First-principles data

AlB5N6 (Amm2)
functional: PBE+D3(BJ)
atomic volume: 9.8 Å^3/atom

tungsten semicarbide (P-31m), ε_biax = -2.25% in the (0001) plane, all other strains zero
functional: rSCAN
electronic density of states near the Fermi level (within about 0.2 eV): 0.529 states/eV per atom
E(ε) − E(0): 33.71 meV atom⁻¹
mean in-plane stress (negative in compression): -20.32 GPa

Co3Cu (Cmmm)
functional: WC
remark: doubtful: it includes the strain energy of another functional's geometry
ΔEf: 0.13 eV per atom

Al3NPAs (P3m1), +1.5% uniaxial strain along [0001]
functional: HSE03
calculated energy gap: 0.00 eV

monoclinic Ni4B3, ε_biax = -1% in the (001) plane
functional: GGA-PBE
calculated energy gap: 0.00 eV

W4N3 (I4/mmm)
functional: DFT-LDA
electronic density of states near the Fermi level (within about 0.2 eV): 0.690 states/eV per atom

Na3HF2 (C2/m), [100] axis strained uniaxially by +1.6%
functional: rev-vdW-DF2
calculated Eg (direct): 4.212 eV

Ba2BiTaO6 (C2/m), -0.5% biaxial strain in the (001) plane
functional: GGA-PBEsol
calculated Eg (direct): 2.426 eV
experimental value: Ba2BiTaO6 (R-3): band gap = 3.2 eV (film, 40 nm, optical absorption)

zinc-blende GaAs (F-43m), -2.4% biaxial strain in the (001) plane
functional: GFN1-xTB (tight binding)
atomic volume: 23.5 Å^3/atom
experimental value: unstrained GaAs (F-43m): volume = 22.59 Å³/atom (diffraction)

HfPtSe3Te (P3m1), ε_biax = +1% in the (0001) plane
functional: PBE+D3(BJ)
electronic density of states near the Fermi level (within about 0.2 eV): 0.200 states/eV per atom
E(ε) − E(0): 2.002 meV atom⁻¹
mean in-plane stress (negative in compression): 1.369 GPa

Sr3ZrTiRuO9 (P3m1), -0.8% uniaxial strain along [0001]
functional: GGA-PBEsol
length of lattice vector a: 5.624 Å
lattice constant c: 6.835 Å
theoretical density: 5.739 g cm⁻³
mean NN distance: 2.116 Å
minimum first-shell distance around Ru: 1.945 Å
longest Ru–neighbour distance in the first coordination sphere: 1.968 Å

orthorhombic potassium niobium oxide, ε_biax = -2.25% in the (100) plane
functional: GGA-PBEsol
length of lattice vector a: 4.004 Å
unit cell dimension b: 5.551 Å
lattice constant c: 5.568 Å
theoretical density: 4.830 g cm⁻³
mean NN distance: 2.097 Å
minimum first-shell distance around O: 1.913 Å
experimental value: KNbO3 (perovskite, Amm2): a = 4.007 Å (on the paper's own axes); unstrained KNbO3 (orthorhombic, Amm2): density = 4.617 g/cm³

calcium digermanide (Cmmm)
functional: DFT-LDA
electronic density of states near the Fermi level (within about 0.2 eV): 0.371 states/eV per atom
Fermi-surface average of vF: 7.612 10⁵ m/s

ordered GeS0.25Se0.75 (Pm), ε_biax = +3.6% in the (001) plane, all other strains zero
functional: HSE06@PBE
calculated energy gap: 1.49 eV
experimental value: GeS0.25Se0.75 (alloy, Pnma): band gap = 1.27 eV (nanostructure, diffuse reflectance)

PdNi3GeSi (P3m1)
functional: GGA-PBEsol
product of resistivity and electron mean free path along the c direction: 11.49 10⁻¹⁶ Ω m²

Nb3GeO8 (P4/mmm)
functional: r²SCAN
VRH shear modulus G: 74.95 GPa
Hill Young's modulus EH: 197.4 GPa
elastic stiffness c11: 364.4 GPa
elastic stiffness c12: 236.9 GPa
elastic stiffness c13: 49.66 GPa
elastic stiffness c33: 289.0 GPa

CoNi4Si10 (R-3m)
functional: SevenNet-0 (machine-learned potential)
remark: without LO-TO splitting
highest-frequency Γ mode without LO–TO splitting: 353 cm⁻¹

beryllium (P6_3/mmc)
functional: WC
electronic density of states near the Fermi level (within about 0.2 eV): 0.056 states/eV per atom

CaSe2 (I4/mmm), [001] axis strained uniaxially by +2%
functional: rVV10
remark: without LO-TO splitting
highest-frequency Γ mode without LO–TO splitting: 234 cm⁻¹

In8N7As (Cm), +2% biaxial strain in the (100) plane
functional: AM05
electronic density of states near the Fermi level (within about 0.4 eV): 0.056 states/eV per atom

ilmenite-type zinc tin trioxide
functional: WC
remark: doubtful: it includes the strain energy of another functional's geometry
relative energy vs. the R32 polymorph: -4.70 meV atom⁻¹

ordered Ge0.375Si0.625 (Cm), uniaxial [100] strain of +1.5%, laterally clamped
functional: GGA-PBEsol
softest optical mode frequency at q = 0 (negative if unstable): 77.10 cm⁻¹

L12 LaPb3 (Pm-3m)
functional: rev-vdW-DF2
electronic density of states near the Fermi level (within about 0.2 eV): 0.592 states/eV per atom

GeZrO4 (P-4m2)
functional: MACE-MPA-0 (machine-learned potential)
atomic volume: 11.0 Å^3/atom
experimental value: GeZrO4 (I41/a): volume = 10.41 Å³/atom (diffraction)

Ti3Ag (Pm-3m)
functional: EAM (force field)
VRH shear modulus G: 30.96 GPa
Hill Young's modulus EH: 84.27 GPa
elastic stiffness c11: 120.1 GPa
elastic stiffness c12: 91.22 GPa
elastic stiffness c44: 51.28 GPa
ν (Hill average): 0.361

lutetium nickel borocarbide (I4/mmm), external pressure of 6 GPa
functional: r²SCAN
electronic density of states near the Fermi level (within about 0.2 eV): 0.462 states/eV per atom

Zr3Nb2C5 (I4/mmm)
functional: r²SCAN
electronic density of states near the Fermi level (within about 0.2 eV): 0.279 states/eV per atom

MnNi2Ge2 (Cmcm), ε_biax = -3% in the (100) plane
functional: DFT-LDA
remark: doubtful
electronic density of states near the Fermi level (within about 0.2 eV): 1.446 states/eV per atom
E(ε) − E(0): 16.17 meV atom⁻¹
mean in-plane stress (negative in compression): -6.949 GPa

Na2IrO3 (C2/m), +1.2% uniaxial strain along [010]
functional: GGA-PBEsol
net magnetization: 0.16 μB/atom

Ta3Nb2VN6 (P3)
functional: GGA-PBE
atomic volume: 11.2 Å^3/atom

Cs3CdBr5 (I4/mcm)
functional: DFT-LDA
remark: doubtful
harmonic average of the effective mass of holes over crystal directions: 2.119 m_e

ordered Ba0.5Sr0.5Ti0.5Zr0.5O3 (F-43m), ε_biax = -2.4% in the (001) plane, all other strains zero
functional: GGA-PBEsol
electron band mass: 0.55 m_e